Calculated properties

Calculations on GdPtP (P-6m2) with HSE06 hybrid DFT yield a density of states within about 0.2 eV of the Fermi energy of 0.228 states/eV per atom, a spin polarisation near the Fermi level of 10.61 % and a highest spin magnetic moment among all atomic sites of 7.132 Bohr magnetons.

Calculations on the (10-10) facet of trigonal RuIr (P-3m1, #164) (9.4 Å film) with WC (remark: doubtful: it includes the strain energy of another functional's geometry) yield a surface energy σ of 3.2 J/m2.

Calculations on Ag substituting for Te in hexagonal GaTe (P63/mmc) (1 in 16) with rVV10 yield a density of states within about 0.4 eV of the Fermi energy of 0.112 states/eV per atom.

Calculations on the (110) facet of tetragonal Ta2MoPd (P4/mmm, #123) (11.4 Å film) with DFT-LDA (remark: doubtful: it includes the strain energy of another functional's geometry) yield a surface energy σ of 2.5 J/m2.

With BEEF-vdW, we obtain for trigonal Co4Pd (P-3m1, #164) a total magnetic moment per atom of 1.4 μB/atom.

With DFT (PBEsol), we obtain for a (100)-oriented slab of Ta3W2Mo (about 8 Å thick (on the ordered crystal's own axes), with Co for the outermost W) a density of states within about 0.2 eV of the Fermi energy of 0.991 states/eV per atom, a spin polarisation near the Fermi level of -6.74 % and a highest spin magnetic moment among all atomic sites of 0.967 Bohr magnetons.

Calculations on the (11-20) facet of trigonal UCu2P2 (P-3m1, #164) (3.8 Å film) with r2SCAN meta-GGA yield a density of states within about 0.2 eV of the Fermi energy of 0.346 states/eV per atom, a spin polarisation near the Fermi level of 58.43 % and a highest spin magnetic moment among all atomic sites of 2.221 Bohr magnetons.

With r²SCAN+SOC, we obtain for Sn substituting for In (8-fold site) in InAlAs2 (Amm2) (1 in 12) (remark: doubtful: it includes the strain energy of another functional's geometry) a substitution energy E_sub of 0.3 eV.

Calculations on the (100) facet of monoclinic Ni4ZnAl (C2/m, #12) (3.8 Å film) with PBEsol+DMFT yield a maximum dynamically screened moment of a d shell in the paramagnetic state of 0.212 Bohr magnetons, a largest instantaneous d-shell moment m_inst of 0.949 Bohr magnetons and a quasiparticle mass renormalization of 1.922.

Calculations on a (10-10)-oriented slab of La2Ir (about 11 Å thick, with Ce for the outermost La) with DFT-LDA yield a density of states within about 0.2 eV of the Fermi energy of 3.183 states/eV per atom, a spin polarisation near the Fermi level of 65.74 % and a highest spin magnetic moment among all atomic sites of 0.796 Bohr magnetons.

Calculations on wolframite-type NiMoO4 with TASK (remark: not the ground state) yield a computed widest band gap in the vicinity of the Fermi level of 1.159 eV and a computed occupied-unoccupied gap of 1.159 eV. As measured, NiMoO4 (P2/c) has a band gap of 1.7 eV (polycrystal, 295 K, optical reflectance edge).

Calculations on monoclinic FrRbK2BrCl3 (Pm, #6) with HSE06 hybrid DFT yield a computed electronic band gap of 5.7 eV.

Calculations on tetragonal La5PtZn4 (P4/mmm, #123) with DFT (PBEsol) yield a minimum optical phonon frequency ω_min at the Γ point (imaginary modes negative) of 28.10 cm-1.

Calculations on a neutral vacancy on the Cu sublattice in cubic NbCo4Cu (F-43m, #216) (24-atom cell) with r2SCAN meta-GGA (remark: doubtful) yield a total spin magnetic moment of the cell of 21.85 Bohr magnetons.

Calculations on a neutral Ga-on-Mg antisite (next to 8 Au, 2 Ga and 4 Mg) in Mg5Au6Ga (C2/m) (24-atom cell) with HSE03 (remark: doubtful) yield a density of states within about 0.4 eV of the Fermi energy of 0.286 states/eV per atom.

With DFT (PBEsol), we obtain for the (001) facet of monoclinic Mg2La8In (C2/m, #12) (22.8 Å film) a surface energy σ of 1.0 J/m2.

With HSE06 hybrid DFT, we obtain for orthorhombic Cs2PtBi2 (Cmcm, #63) a unit-cell parameter a of 7.848 Å, a b-axis length of 15.09 Å, a cell parameter along the c axis of 7.189 Å, a crystal density of 6.857 g/cc, an average nearest-neighbor distance of 3.120 Å and an average nearest-neighbor distance around Cs (CN = 2) of 3.678 Å.

Calculations on a neutral vacancy on the Mo sublattice in tetragonal Ba2MoO4 (I4/mmm, #139) (35-atom cell) with r2SCAN meta-GGA yield a density of states within about 0.4 eV of the Fermi energy of 0.303 states/eV per atom.

With HSE06 hybrid DFT, we obtain for the (110) surface of IrRh3 (Pmmm) (8.8 Å film) a vacuum work function of 5.1 eV.

Calculations on the (11-20) facet of rhombohedral KMg2Cd2As3 (R-3m, #166) (11.0 Å film) with DFT-LDA (remark: doubtful: it includes the strain energy of another functional's geometry) yield a surface energy σ of 0.6 J/m2.

With DFT-LDA, we obtain for a neutral vacancy on the Ge sublattice (next to 2 Ge and 2 Si) in orthorhombic Ge2Si3 (Imma, #74) (50-atom cell, Ge-rich) (remark: doubtful: it includes the strain energy of another functional's geometry) a formation enthalpy of 3.2 eV.

Calculations on V3Mo3Sb2 (R32) with HSE06 hybrid DFT yield a computed electronic band gap of 0.0 eV.

Calculations on the (010) surface of ScTiGe4 (Amm2) (3.7 Å film) with r2SCAN meta-GGA yield a density of states within about 0.2 eV of the Fermi energy of 0.434 states/eV per atom.

With r²SCAN+D3(BJ)-ATM, we obtain for neutral antisite Al on the Y sublattice (next to 6 O) in rhombohedral YAlCO (R-3m, #166) (32-atom cell, from the pure elements) a formation enthalpy of 2.7 eV.

Calculations on a neutral Bi-on-Te antisite in LaBiTe (Pnma) (24-atom cell, from the pure elements) with r2SCAN meta-GGA yield a formation enthalpy of 1.8 eV.

Calculations on a substitutional Bi impurity at the Si site (next to 3 Ge and 1 Sn) in trigonal Sn5Ge4Si3 (P3m1, #156) (1 in 9) with vdW-DF2 (remark: doubtful) yield a total spin magnetic moment of the cell of 0.335 Bohr magnetons and a highest spin magnetic moment among all atomic sites of 0.032 Bohr magnetons.

Calculations on a substitutional S impurity at the Sb site in orthorhombic GaAl3N2Sb2 (Cmm2, #35) (1 in 8) with MS-B86bl (remark: doubtful: it includes the strain energy of another functional's geometry) yield a substitution energy E_sub of -0.9 eV.

With DFT-LDA, we obtain for a neutral vacancy on the S sublattice (next to 1 Pt and 2 Sn) in monoclinic TiSn2PtS8 (P2/m, #10) (24-atom cell, from the pure elements) (remark: doubtful: it includes the strain energy of another functional's geometry) a formation enthalpy of 1.8 eV.

With r2SCAN meta-GGA, we obtain for the (110) facet of half-Heusler ScNiBi (F-43m, #216) (4.4 Å film) a surface energy σ of 1.2 J/m2.

Calculations on tetragonal SrMgPd5P2 (P4/mmm, #123) with DFT-LDA yield a density of states within about 0.4 eV of the Fermi energy of 0.339 states/eV per atom.

With r2SCAN meta-GGA, we obtain for the (110) facet of tetragonal Hf3Au5 (P4/mmm, #123) (4.9 Å film) a surface energy σ of 1.3 J/m2.

With MS-PBEl, we obtain for brownmillerite Ca2Al2O5 a computed widest band gap in the vicinity of the Fermi level of 4.217 eV and a computed occupied-unoccupied gap of 4.217 eV.